First-principles data

Q: What does r2SCAN meta-GGA give for the Ag-Sn compound AgSn2 (P6/mmm) (at 6 GPa)?
A: The electronic density of states near the Fermi level (within about 0.2 eV) is 0.337 states/eV per atom.

Q: What does r2SCAN meta-GGA give for sodium bismuth zirconium oxide (NaBiZr2O6) (R3) (biaxial ε_∥ = -1%, (10-10) plane)?
A: The low-frequency dielectric constant is 33.2.

Task: estimate the LAK result for ordered Ge0.25Si0.75C (R3m) (at 15 GPa).
Answer: theoretical band gap E_g 0.00 eV

Task: estimate the DFT (PBE) result for Ru (Fm-3m).
Answer: volume 13.8 Å³/atom
Experimentally, Ru (P63/mmc) has a volume of 13.57 Å³/atom (diffraction).

Q: What does DFT (PBEsol) give for rubidium tungsten chloride (Rb2WCl6) (Fm-3m)?
A: The formation energy per atom is -1.47 eV/atom.
In experiments on it, the formation enthalpy is -1429 kJ/mol (single crystal, 298 K).

Task: estimate the DFT (PBEsol) result for chalcopyrite CuGaSe2 (at 2 GPa) (remark: without LO-TO splitting).
Answer: highest phonon wavenumber at q = 0 (without LO–TO splitting) 260 cm^-1
As measured, CuGaSe2 (chalcopyrite, I-42d) at ambient pressure has a highest zone-centre phonon of 273 cm⁻¹ (single crystal, E mode, Raman).

Q: What does PET-OMat-S (machine-learned potential) give for CrW2CN2 (Amm2) (+0.5% uniaxial strain along [100])?
A: The volume is 9.8 Å³/atom.

Q: What does HSE06 hybrid DFT give for Suzuki-type CdCl8Na6?
A: The theoretical direct gap E_g,dir is 5.684 eV.

Q: What does DFT-LDA give for ordered In0.5Ga0.5As0.5Sb0.5 (Pmm2) (remark: doubtful: it includes the strain energy of another functional's geometry)?
A: The formation energy per atom is -0.12 eV/atom.

Task: estimate the DFT (PBE) result for bismuth aluminum oxide (BiAlO3) (R3m) (biaxial ε_∥ = -1%, (0001) plane).
Answer: out-of-plane strain ε_⊥ for the (0001) orientation 0.244 %

Q: What does PBE+U give for calcium neodymium chromium oxide (CaNdCrO4) (C2/m)?
A: The lattice constant a is 11.95 Å, the cell length b is 5.435 Å, the unit-cell parameter c is 5.600 Å and the β angle of the conventional unit cell is 90.40 °.

Task: estimate the DFT (PBEsol) result for N2SiZn (P3m1) (uniaxial strain ∥ [1-100]: +0.8%).
Answer: theoretical band gap E_g 0.67 eV

Task: estimate the PBE+D3(BJ) result for W4Se7Te (P3m1).
Answer: theoretical band gap E_g 0.68 eV

Task: estimate the r2SCAN+SOC result for barium zirconium tin oxide (Ba2ZrSnO6) (Fm-3m) (remark: doubtful).
Answer: hole effective mass (harmonic mean over directions) 1.232 m0

Q: What does DFT (PBE) give for a 2D form of BrCrS (+1.2% in-plane uniaxial strain perpendicular to the shortest lattice vector)?
A: The valence band maximum below the vacuum level is 5.92 eV.

Q: What does DFT (PBEsol) give for 4H-CSi (initial space group P63mc)?
A: The theoretical direct gap E_g,dir is 3.244 eV.
In the lab, CSi (3C, F-43m) shows a smallest direct gap of 6.0 eV (298 K).

Q: What does DFT-LDA give for OII-HfO2 (biaxial ε_∥ = -1%, (010) plane)?
A: The ΔE vs. the undeformed cell is 3.239 meV per atom and the avg. in-plane stress (+ = tension) is -5.526 GPa.

Task: estimate the DFT (PBE) result for rock-salt SbSn (ε = +2% along [111], all other strain components zero).
Answer: ⟨d_NN⟩ 3.111 Å, smallest first-neighbour distance of tin 3.111 Å and longest center-to-vertex distance in the Sn coordination polyhedron 3.111 Å

Task: estimate the DFT (PBEsol) result for lithium iron manganese oxide (LiFeMnO4) (Imma).
Answer: net magnetization 0.83 μ_B/atom

Task: estimate the optB88-vdW result for hexagonal graphite (C) (biaxial ε_∥ = -1%, (0001) plane).
Answer: ΔE vs. the undeformed cell 6.719 meV per atom and avg. in-plane stress (+ = tension) -12.67 GPa

Q: What does SevenNet-l3i5 (machine-learned potential) give for ordered Al0.5In0.5GaO3 (R3)?
A: The K_0 is 188 GPa.

Task: estimate the DFT (PBE) result for lutetium iron germanide (Lu2FeGe3) (P6_3/mmc).
Answer: formation energy per atom -0.53 eV/atom

Task: estimate the MACE-MPA-0 (machine-learned potential) result for Ag3O3P (R3c).
Answer: elastic constant C44 8.53 GPa, Poisson's ratio (Hill) 0.404, isotropic aggregate V_P 3.680 km s⁻¹, polycrystalline transverse sound velocity 1.476 km s⁻¹ and Debye temperature derived from elastic moduli 206.3 K

Task: estimate the DFT (PBEsol) result for cesium vanadium bromide (CsVBr3) (P6_3/mmc) (biaxial ε_∥ = +1.5%, (10-10) plane) (remark: not the ground state).
Answer: volume 31.4 Å³/atom
In experiments on unstrained CsVBr3 (P63/mmc), the volume is 31.36 Å³/atom (diffraction).

Task: estimate the rVV10 result for Bi5SbSe2Te7 (P3m1).
Answer: formation energy per atom -0.24 eV/atom

Task: estimate the SevenNet-l3i5 (machine-learned potential) result for NbO8Si2Zr (I-4m2) (remark: without LO-TO splitting).
Answer: highest phonon wavenumber at q = 0 (without LO–TO splitting) 1011 cm^-1

Task: estimate the CHGNet 0.3.0 (machine-learned potential) result for the Be-Ru-Pt compound Be2RuPt (P4/mmm) (at 2 GPa) (remark: without LO-TO splitting).
Answer: highest phonon wavenumber at q = 0 (without LO–TO splitting) 413 cm^-1

Q: What does DFT (PBEsol) give for C5GeSi5Sn (R3) (biaxial ε_∥ = +2%, (0001) plane)?
A: The volume is 13.3 Å³/atom.

Q: What does PW91 give for PbAl2ZrO6 (P4/mmm) (on the lattice of BaAl2ZrO6)?
A: The theoretical direct gap E_g,dir is 2.501 eV.

Task: estimate the DFT (PBE) result for rock-salt TiC (Fm-3m).
Answer: elastic constant C44 170.0 GPa, Poisson's ratio (Hill) 0.210, isotropic aggregate V_P 10.02 km s⁻¹, polycrystalline transverse sound velocity 6.074 km s⁻¹ and Debye temperature derived from elastic moduli 922.2 K
Experimentally, it has a C44 of 175 GPa, a Poisson's ratio of 0.19, a longitudinal speed of sound of 10.12 km/s (ceramic, ultrasonic pulse-echo), a transverse speed of sound of 6.1 km/s (ceramic, 96% dense, pulse-echo ultrasonic) and a Debye temperature of 923 K.

Task: estimate the r2SCAN meta-GGA result for a sheet of TeI (+0.75% biaxial strain in its plane).
Answer: theoretical band gap E_g 1.10 eV

Task: estimate the DFT (PBEsol) result for ordered Ge1.5Si1.5N4 (C2) (biaxial ε_∥ = +3%, (100) plane).
Answer: lattice constant a 9.360 Å, cell length b 6.840 Å, unit-cell parameter c 6.777 Å, calculated density 4.592 g/cc, ⟨d_NN⟩ 1.779 Å and smallest first-neighbour distance of germanium 1.850 Å